Calculated properties

Task: estimate the DFT (r2SCAN) result for ZnNi7 in Fm-3m, #225.
Answer: average volume per atom 10.8 Å³/atom

Q: What does r²SCAN+rVV10 give for Be4Na2CP2 in I4/mmm, #139?
A: The average volume per atom is 12.3 Å³/atom.

Q: What does r²SCAN+rVV10 give for Cs2KAs in F-43m?
A: The average volume per atom is 38.2 Å³/atom.

Q: What does DFT (r2SCAN) give for RhFe3N in P4/mmm, #123?
A: The average volume per atom is 11.8 Å³/atom.

Q: What does r²SCAN+rVV10 give for FrCs2Bi in Fm-3m?
A: The average volume per atom is 50.1 Å³/atom.

Task: estimate the hybrid DFT (HSE06) result for K4BeN2 in R-3m.
Answer: average volume per atom 21.4 Å³/atom

Task: estimate the r²SCAN+rVV10 result for LaK2CsCl6 in Fm-3m, #225.
Answer: average volume per atom 42.5 Å³/atom

Task: estimate the DFT (r2SCAN) result for LaIr2B in Cmcm.
Answer: average volume per atom 16.6 Å³/atom

Q: What does r²SCAN+U give for FeCuNa2O4 in I-4, #82?
A: The average volume per atom is 11.8 Å³/atom.

Task: estimate the DFT (r2SCAN) result for Ga4Ni4La8I3 in P-6m2, #187.
Answer: average volume per atom 29.9 Å³/atom

Task: estimate the DFT (r2SCAN) result for BaP3 in C2/m.
Answer: average volume per atom 24.7 Å³/atom

Task: estimate the r²SCAN+rVV10 result for TbAlS3 in R3m.
Answer: average volume per atom 23.2 Å³/atom

Q: What does DFT-PBE give for cubic cesium europium trichloride?
A: The average volume per atom is 36.6 Å³/atom.

Task: estimate the r²SCAN+rVV10 result for rock-salt scandium monosulphide.
Answer: average volume per atom 17.5 Å³/atom
Measurements on ScS (Fm-3m) find a volume of 17.23 Å³/atom (diffraction).

Q: What does r²SCAN+rVV10 give for ZrNBr in P-3m1?
A: The average volume per atom is 19.7 Å³/atom.
In experiments on ZrNBr (Pmmn), the volume is 21.37 Å³/atom (diffraction).

Q: What does DFT (r2SCAN) give for U3Si2C2 in I4/mmm, #139?
A: The average volume per atom is 16.9 Å³/atom.

Q: What does DFT (r2SCAN) give for gersdorffite (nickel arsenide sulfide) in P2_13, #198 (no spin)?
A: The average volume per atom is 15.2 Å³/atom.
In the lab, NiAsS (P213) shows a volume of 15.28 Å³/atom (diffraction).

Q: What does r²SCAN+rVV10 give for Sr2OI2 in Ibam?
A: The average volume per atom is 31.2 Å³/atom.
Experiment gives it a volume of 31.09 Å³/atom (173 K, diffraction).

Task: estimate the DFT-PBE result for HgAu2Cs2 in I4/mmm, #139.
Answer: average volume per atom 52.0 Å³/atom

Q: What does r²SCANh give for Mg2BaSb2 in P-3m1, #164?
A: The average volume per atom is 32.5 Å³/atom.
When Mg2BaSb2 (P-3m1) is measured, the volume is 31.92 Å³/atom (diffraction).

Task: estimate the HSEsol result for Y4OsBrCl3 in P-1.
Answer: average volume per atom 26.1 Å³/atom

Q: What does DFT (r2SCAN) give for double perovskite OsInSr2O6?
A: The average volume per atom is 13.1 Å³/atom.

Task: estimate the DFT (r2SCAN) result for Ta3LaBa3O12 in R3m, #160.
Answer: average volume per atom 13.9 Å³/atom

Task: estimate the DFT-PBE result for NiCs3O2 in P4_2/mnm, #136.
Answer: average volume per atom 28.9 Å³/atom

Task: estimate the DFT (r2SCAN) result for Al5C3N in P6_3mc, #186.
Answer: average volume per atom 11.3 Å³/atom
Experiment gives it a volume of 11.22 Å³/atom (diffraction).

Q: What does DFT (r2SCAN) give for PtK2P2 in Cmcm, #63?
A: The average volume per atom is 25.5 Å³/atom.

Q: What does r²SCAN+U+rVV10 give for Rb2CrVCl6 in C2/m?
A: The average volume per atom is 25.5 Å³/atom.

Task: estimate the r²SCAN+rVV10 result for PtMnTe3 in P-3m1, #164.
Answer: average volume per atom 26.8 Å³/atom

Task: estimate the DFT-PBE result for Sr5O2F6 in Cm, #8 (no spin).
Answer: average volume per atom 19.9 Å³/atom

Task: estimate the r²SCAN+rVV10 result for Tl2TeBr6 in P4/mnc.
Answer: average volume per atom 32.4 Å³/atom
Experimentally, it has a volume of 33.10 Å³/atom (diffraction).

Task: estimate the r²SCAN+rVV10 result for BiBaCs in P6_3/mmc, #194.
Answer: average volume per atom 43.1 Å³/atom

Q: What does DFT-PBE give for ReMo2C2 in I4/mmm, #139?
A: The average volume per atom is 11.3 Å³/atom.